r2SCAN gives Mn6Ir2N [I4/mmm, No. 139] an atomic volume of 13 Å³/atom. r2SCAN+rVV10 gives ordered AgI0.5Cl0.5 [R-3m, No. 166] an atomic volume of 24 Å³/atom. PBE gives Li4Ru7As6 [Im-3m, No. 229] an atomic volume of 15 Å³/atom. r2SCAN+D3 predicts that β-Li3VO4 has an atomic volume of 10 Å³/atom. Experiment gives it a volume of 10.65 Å³/atom (diffraction).